{"compound": "ScInSe2", "space_group": "C2/m", "method": "hybrid DFT (HSE06)", "computed bandgap [eV]": 0.00}
{"compound": "Sc2Sr2O5", "space_group": "P4/mmm", "method": "DD-RSH-CAM", "computed bandgap [eV]": 4.81}
{"compound": "SrMoO3", "space_group": "Imma", "system": "-1.6% biaxial strain in the (001) plane", "method": "hybrid DFT (HSE06)", "computed bandgap [eV]": 0.00}
{"compound": "Li2O", "space_group": "Pnma", "experiment": "Li2O (Fm-3m): band gap = 8.0 eV", "method": "hybrid DFT (HSE06)", "computed bandgap [eV]": 7.55}
{"compound": "SnMn8", "space_group": "I4/mmm", "system": "+2% uniaxial strain along [001], other dimensions held", "method": "hybrid DFT (HSE06)", "computed bandgap [eV]": 0.00}
{"compound": "MgGeIn2Sb2O8", "space_group": "Cm", "system": "on the lattice of MgGeAl2In2O8", "method": "hybrid DFT (HSE06)", "computed bandgap [eV]": 2.21}
{"compound": "Hf2NbSnS8", "space_group": "P2/m", "system": "+2% uniaxial strain along [001]", "method": "HSE06+D3(BJ)", "computed bandgap [eV]": 0.00}
{"compound": "GeSc2S4", "space_group": "I-4m2", "method": "optB88-vdW", "computed bandgap [eV]": 0.59}
{"compound": "WZnO4", "space_group": "I41/a", "method": "vdW-DF3-opt2", "computed bandgap [eV]": 1.90}
{"compound": "SnNb3S5Se3", "space_group": "P3m1", "system": "at 2 GPa", "method": "r²SCAN+rVV10", "computed bandgap [eV]": 0.00}
{"compound": "In2SiO5", "space_group": "Pnma", "method": "hybrid DFT (HSE06)", "computed bandgap [eV]": 4.00}
{"compound": "Hf3TaBi2As2", "space_group": "P3m1", "system": "on the lattice of Hf3ZrBi2As2", "method": "hybrid DFT (HSE06)", "computed bandgap [eV]": 0.00}